First-principles data

tetragonal MnTi₂ (I4/mcm)
functional: r2SCAN meta-GGA
local magnetic moment on Ti: 1.04 Bohr magnetons
local magnetic moment on Mn: -2.57 Bohr magnetons

tetragonal CoNi₃ (I4/mmm)
functional: r2SCAN meta-GGA
local magnetic moment on Co: 1.99 Bohr magnetons
expt.: CoNi3 (alloy, Fm-3m): ordered moment 1.9 μB (for Co, neutron diffuse scattering)

Ni2Rh5 (I4/mmm)
functional: r2SCAN meta-GGA
local magnetic moment on Ni: 0.94 Bohr magnetons

rhombohedral CuFeO₃ (R3̄)
functional: r2SCAN+U
local magnetic moment on Cu: -0.93 Bohr magnetons
local magnetic moment on Fe: 3.82 Bohr magnetons
local magnetic moment on O: -0.09 Bohr magnetons

orthorhombic Ba₄Cu (Cmce)
functional: r2SCAN+rVV10
local magnetic moment on Cu: 0.07 Bohr magnetons

Y12Fe6Ga (Im-3)
functional: r2SCAN meta-GGA
local magnetic moment on Y: -0.14 Bohr magnetons
local magnetic moment on Fe: 2.26 Bohr magnetons
local magnetic moment on Ga: 0.03 Bohr magnetons

ScZr3Al8 (R3m)
functional: r2SCAN meta-GGA
local magnetic moment on Sc: 0.07 Bohr magnetons

orthorhombic AuCuNiO₄ (Imma)
functional: r2SCAN+U
local magnetic moment on Cu: -0.13 Bohr magnetons
local magnetic moment on Ni: 1.65 Bohr magnetons
local magnetic moment on Au: 0.08 Bohr magnetons

orthorhombic MnTiV (Imma)
functional: r2SCAN meta-GGA
local magnetic moment on Ti: -0.64 Bohr magnetons
local magnetic moment on V: -1.06 Bohr magnetons
local magnetic moment on Mn: 2.42 Bohr magnetons

monoclinic CeO₈Ta₂V (C2/m)
functional: r2SCAN+U
local magnetic moment on Ce: 0.82 Bohr magnetons
local magnetic moment on V: 1.61 Bohr magnetons

CeNp3O8 (Cmmm)
functional: r2SCAN meta-GGA
local magnetic moment on Ce: 0.18 Bohr magnetons

Na3NpF7 (Cm)
functional: r2SCAN meta-GGA
local magnetic moment on Np: 2.57 Bohr magnetons

monoclinic CdLi₂Se₄U (P2/m)
functional: r2SCAN meta-GGA
local magnetic moment on U: 2.00 Bohr magnetons

CuMn2CrO6 (P1)
functional: r2SCAN+U
local magnetic moment on Cu: -0.65 Bohr magnetons
local magnetic moment on Cr: 2.32 Bohr magnetons

K2PuCl5 (Pnma)
functional: r2SCAN+U
local magnetic moment on Pu: 4.73 Bohr magnetons

tetragonal CaF₈Li₂Nb (I4̄)
functional: r2SCAN meta-GGA
local magnetic moment on Nb: 0.56 Bohr magnetons